DFT results

r²SCANh predicts that hexagonal Cu1 O2 Sc1 (space group P63/mmc) (cell parameters taken from CuGaO2) has a theoretical lowest direct bandgap of 3.163 eV. Experimentally, unstrained Cu1 O2 Sc1 (3-layer polytype, R-3m) has an optical gap of 3.88 eV (powder, UV-vis absorption spectra).
HSE06@PBE predicts that an isolated sheet of Pt1 S4 Zr1 (uniaxial strain of +2% in the sheet plane, transverse to the shortest primitive vector, no Poisson relaxation) has a theoretical lowest direct bandgap of 2.035 eV.
HSEsol predicts that an isolated sheet of ordered In0.5Ga0.5S has a theoretical lowest direct bandgap of 3.121 eV.
hybrid DFT (HSE06) gives anatase TiO2 (space group I41/amd) a theoretical lowest direct bandgap of 3.832 eV. When TiO2 (I41/amd) is measured, the smallest direct gap is 3.98 eV (anatase, experiment quoted from earlier work).
DFT-PBE gives monoclinic Ge1 In2 O7 Sn1 (space group Cm) a theoretical lowest direct bandgap of 1.732 eV.
HSE06@PBE predicts that monoclinic As2 Ga5 P2 Sb1 (space group Cm) has a theoretical lowest direct bandgap of 1.299 eV.
hybrid DFT (HSE06) predicts that monoclinic Ge1 O6 Si1 Sn1 (space group P2) has a theoretical lowest direct bandgap of 4.759 eV.
HSEsol gives tetragonal ordered Cd0.5Zn0.5O (space group P-4m2) (uniaxial strain ∥ [100]: +1.5%) a theoretical lowest direct bandgap of 1.315 eV.
HSE06@PBE gives CdZnGa4O8 (space group F-43m) (at 20 GPa) a theoretical lowest direct bandgap of 4.205 eV.
hybrid DFT (HSE06) gives orthorhombic Nb1 O10 Ta1 V2 (space group Amm2) a theoretical lowest direct bandgap of 2.996 eV.
HSEsol predicts that monoclinic ordered Zr0.25Ti0.75O2 (space group Cm) has a theoretical lowest direct bandgap of 4.494 eV.
HSE06@PBE predicts that Zn4GeSiO8 (space group I-4) has a theoretical lowest direct bandgap of 4.333 eV.
DFT (LDA) predicts that W4SeTe7 (space group Pm) has a theoretical lowest direct bandgap of 0.757 eV.
PBE0 gives monoclinic Ge1 Mg1 Te3 (space group Pm) (-1.2% (001) biaxial strain) (remark: doubtful: the step to a band edge, which was taken from another method's bands, may not hold here) a theoretical lowest direct bandgap of 1.540 eV.
MS2 predicts that trigonal N2 Sc1 Y1 (space group P3m1) has a theoretical lowest direct bandgap of 1.864 eV.
DFT-PBEsol gives trigonal ordered Mg0.25Zn0.75S (space group P3m1) a theoretical lowest direct bandgap of 2.038 eV. Measurements on Mg0.25Zn0.75S (alloy, P63mc) find a band gap of 3.95 eV (film, 300 K, optical transmission).
GW (G0W0 from PBE) predicts that rhombohedral I2 Mg1 (space group R-3m) (+3% (0001) biaxial strain) has a theoretical lowest direct bandgap of 5.034 eV.
HSEsol predicts that an isolated sheet of S1 Se1 W1 has a theoretical lowest direct bandgap of 2.379 eV.
HSE06@PBE gives trigonal Al1 As1 Ga1 Sb1 (space group P3m1) (cell parameters taken from GaAlPSb) a theoretical lowest direct bandgap of 1.146 eV.
r²SCAN+D3(BJ) predicts that trigonal Al3 As2 Sb1 (space group P3m1) (-1% (0001) biaxial strain) has a theoretical lowest direct bandgap of 0.913 eV.
LAK gives orthorhombic Cl3 Cs1 Cu2 (space group Cmcm) (cell parameters taken from CsCu2Br3) a theoretical lowest direct bandgap of 2.197 eV. In experiments on Cl3 Cs1 Cu2 (Cmcm), the optical gap is 4.33 eV (film, 90 K, optical absorption).
DFT (r2SCAN) gives orthorhombic ordered Sc0.6Al0.4N (space group Immm) (shear strain of +4.5% between the [100] and [001] directions) a theoretical lowest direct bandgap of 1.565 eV.
HSE06@PBE gives cubic ordered SrTe0.75Se0.25 (space group Pm-3m) a theoretical lowest direct bandgap of 2.530 eV.
HSE06@PBE predicts that orthorhombic K1 Na1 Se1 (space group Pnma) has a theoretical lowest direct bandgap of 3.064 eV.